bismuth orthosilicate [I-43d]
functional: vdW-DF-cx
lattice parameter a: 10.276 Å
measured: a = 10.287 Å (diffraction)

dilithium tungstate [R-3]
functional: B3LYP
lattice parameter a: 14.486 Å
c-axis lattice parameter: 9.650 Å
measured: a = 14.361 Å (trigonal, 300 K, powder XRD)